First-principles data

Calculations on ordered Mg0.2Cd0.8Se0.2Te0.8 in Imm2, No. 44 with PBEsol yield a volume of 32.6 Å³/atom.

Calculations on YZr2N3 in P-3m1, No. 164 with MACE-MPA-0 (machine-learned potential) yield a volume of 13.0 Å³/atom.

With SG4, we obtain for Sr4SnTe5 in I4/mmm, No. 139 (+0.75% uniaxial strain along [001]) a volume of 35.3 Å³/atom.

Calculations on chalcopyrite MgSiN2 with LDA yield a volume of 10.4 Å³/atom.

With r2SCAN, we obtain for Ga2AlPSb2 in P3m1, No. 156 (+1.5% uniaxial strain along [1-100]) a volume of 26.3 Å³/atom.

With PBEsol, we obtain for LiLaO2 in R-3m a volume of 17.5 Å³/atom.

Calculations on Hg4Te3Se in P-43m with PET-OMat-S (machine-learned potential) yield a volume of 35.4 Å³/atom.

With r2SCAN, we obtain for ordered In0.5Al0.5As0.75Sb0.25 in R3m, No. 160 (+2% uniaxial strain along [1-100]) a volume of 27.4 Å³/atom.

With LDA, we obtain for ordered Cd0.4Hg0.4Zn0.2Se in Cm, No. 8 (-0.75% biaxial strain in the (001) plane) a volume of 26.5 Å³/atom.

Calculations on delafossite CuAlO2 in R-3m, No. 166 with BEEF-vdW yield a volume of 10.4 Å³/atom. Experiment gives it a volume of 10.04 Å³/atom (diffraction).

With PET-OMat-S+D3(BJ) (machine-learned potential), we obtain for ordered Cd0.75Zn0.25Se in R3m, No. 160 a volume of 27.1 Å³/atom.

Calculations on VRh in Cmmm, No. 65 (+1.6% uniaxial strain along [001]) with HSE06 yield a volume of 13.3 Å³/atom. Experiment gives unstrained VRh (P4/mmm) a volume of 13.58 Å³/atom (diffraction).

With vdW-DF-C09, we obtain for Pt7In in Fm-3m, No. 225 a volume of 15.6 Å³/atom.

With PET-MAD-S 1.6 (machine-learned potential), we obtain for CsHgBrI2 in P21/m, No. 11 a volume of 46.3 Å³/atom.

Calculations on ordered Mg0.25Zn0.75Te in P-43m, No. 215 with PBEsol yield a volume of 29.2 Å³/atom.

Calculations on ordered MgNi2As0.5P1.5 in Amm2, No. 38 with PBEsol yield a volume of 13.6 Å³/atom.

With r2SCAN, we obtain for CaScS2 in P63/mmc, No. 194 a volume of 20.1 Å³/atom.

With rev-vdW-DF2, we obtain for AlSCl in C2/m, No. 12 a volume of 23.6 Å³/atom.

Calculations on Pt3Au2Cu in P-3m1, No. 164 with HSEsol yield a volume of 15.0 Å³/atom.

With PBEsol, we obtain for CsK5Bi2 in P3m1 a volume of 46.1 Å³/atom.

With PET-OMat-S (machine-learned potential), we obtain for Cr2Ru5Ir in I4/mmm (remark: not the ground state) a volume of 13.4 Å³/atom.

With PET-OMat-S (machine-learned potential), we obtain for YGaAl2N4 in Pmm2 a volume of 12.6 Å³/atom.

Calculations on TiCoPtAl in I-4m2, No. 119 with EAM (force field) (remark: doubtful: it relaxed to a cell whose proportions differ from the given one's by over 8%) yield a volume of 14.7 Å³/atom.

Calculations on RbAgPo in P4/nmm, No. 129 with LDA yield a volume of 32.4 Å³/atom.